Computed values

PBEsol predicts that CrCoNi2 (C222) (on the lattice of CrRhNi2) has a DOS within ~0.4 eV of EF of 1.443 states/eV per atom, a near-EF spin polarization of -23.22 % and a largest single-site spin moment (m_max) of 1.802 μB.
r2SCAN+rVV10 gives WSeTe (P3m1, #156) (in the PtSeTe lattice) a calculated band gap Eg of 0.00 eV.
HSE06+D3 gives C₆H₂B₂Cl₂O₄ (P-1, #2) (external pressure of 2 GPa) (remark: doubtful) a directional harmonic mean hole mass ⟨1/mh*⟩⁻¹ of 1.565 m_0.
HSE06+D3 gives carbon tet (Fdd2, #43) a cell volume per atom of 29.4 Å³ per atom.
PBEsol gives an isolated sheet of zirconium triselenide an IP of 5.20 eV.
WC gives Zn₄HfGeO₈ (C2/m, #12) a calculated minimum direct band gap of 1.745 eV.
r2SCAN predicts that Zn2OCl2 (Fddd) (+1.5% uniaxial strain along [001]) (remark: doubtful) has a directional harmonic mean hole mass ⟨1/mh*⟩⁻¹ of 1.266 m_0.
MS2 predicts that CaIn3 (Pm-3m) (on the lattice of CaPb3) (remark: doubtful) has a DOS within ~0.2 eV of EF of 0.572 states/eV per atom and an average band velocity magnitude at EF of 8.014 10⁵ m/s.
r2SCAN gives MnPd₄Cu (P-1, #2) a cell volume per atom of 14.4 Å³ per atom.
PBEsol gives EuPd₆Bi (Cmmm, #65) a ρ_calc of 12.23 g/cm^3, a mean NN distance of 2.858 Å, a unit-cell edge length a of 5.767 Å, a cell length b of 17.41 Å, a c-axis length of 8.112 Å and an average of the 12 shortest interatomic distances from the Eu site of 2.893 Å.
HSE06 gives H4NiO2F2 (C2/m) a threshold energy for strong absorption (10 per micrometer) of 8.255 eV, a reflectance (589 nm) of 3.926 %, a 589 nm refractive index of 1.494, an optical extinction coefficient at a wavelength of 589 nm of 0.000, a 193 nm refractive index of 1.601 and an optical extinction coefficient at a wavelength of 193 nm of 0.000.
LDA predicts that SrVF₆ (Fm-3m, #225) (remark: doubtful: it includes the strain energy of another functional's geometry) has a ΔHf of -3.54 eV per atom.
r2SCAN+D3(BJ) predicts that Ti₃Br₂Cl₄ (P3m1, #156) has a calculated band gap Eg of 0.48 eV.
SCAN+rVV10 predicts that SiPd₂ (I4/mmm, #139) (shear strain of +1.12% between the [100] and [001] directions) (remark: doubtful) has an average band velocity magnitude at EF of 8.383 10⁵ m/s.
PBEsol predicts that La2NiCuSi4 (Amm2) has a cell volume per atom of 17.8 Å³ per atom.
rVV10 predicts that C₃H₁₂TlN (R3m, #160) (external pressure of 3 GPa) has a cell volume per atom of 8.6 Å³ per atom.
HSE06+D3 predicts that carbon dioxide (Pbcn, #60) (-0.75% (100) biaxial strain) has a min. optical phonon freq. at Γ (imag. as negative) of 26.43 1/cm.
TM predicts that ordered Sn₀.₅Ge₀.₄₃₇₅Si₀.₀₆₂₅ (P3m1, #156) (+1.5% (11-20) biaxial strain) has a DOS within ~0.4 eV of EF of 0.151 states/eV per atom.
HSE06 predicts that Ag2InGaS4 (I-42m) has a threshold energy for strong absorption (10 per micrometer) of 3.046 eV, a reflectance (589 nm) of 19.86 %, a 589 nm refractive index of 2.593, an optical extinction coefficient at a wavelength of 589 nm of 0.182, a 193 nm refractive index of 2.395 and an optical extinction coefficient at a wavelength of 193 nm of 1.384.
PBEsol+DMFT predicts that TaMo₃ (Immm, #71) has a long-time d-shell moment in the paramagnet (maximum over sites) of 0.083 μB, a largest equal-time local magnetic moment of any d shell of 1.756 μB and an effective mass enhancement of 1.075.
HSE06+D3 gives gamma-glycine (C₂H₅NO₂) (external pressure of 1 GPa) a cell volume per atom of 7.4 Å³ per atom. Experimentally, C2H5NO2 (P32) at ambient pressure has a volume of 7.79 Å³/atom (173 K, diffraction).
HSE06 predicts that LaTiPt₂Ge₂ (P-3m1, #164) (in the LaTiNi₂Ge₂ lattice) has a calculated band gap Eg of 0.00 eV.
rMS-RPBEl gives LuScSi (I4/mmm, #139) (-2% (001) biaxial strain) a DOS within ~0.2 eV of EF of 1.094 states/eV per atom, an energy relative to the unstrained structure of 11.81 meV per atom and a mean in-plane stress σ∥ (positive = tensile) of -3.753 GPa.
vdW-DF-cx predicts that K₃MoS₄ (I-43m, #217) (remark: doubtful: it includes the strain energy of another functional's geometry) has a ΔHf of -1.19 eV per atom.